Simulation summary

compound  symmetry  case  functional  formation energy [eV atom⁻¹]  lab value
Rh$_{2}$ZrIn  Fm$\bar{3}$m, cubic  -  r2SCAN meta-GGA  -0.82  -
Bi$_{2}$O$_{2}$Se  P$\bar{3}$m1, trigonal  -  r2SCAN+D4  -1.02  Bi2O2Se (I4/mmm): formation enthalpy -437.7 kJ/mol (298 K, temperature dependence of measured decomposition pressure)
LaRuCuP2  P4/nmm  no spin  r2SCAN meta-GGA  -1.01  -
Lu$_{10}$O$_{11}$(SeO$_{3}$)$_{4}$  P1, triclinic  -  HSE06 hybrid DFT  -2.75  -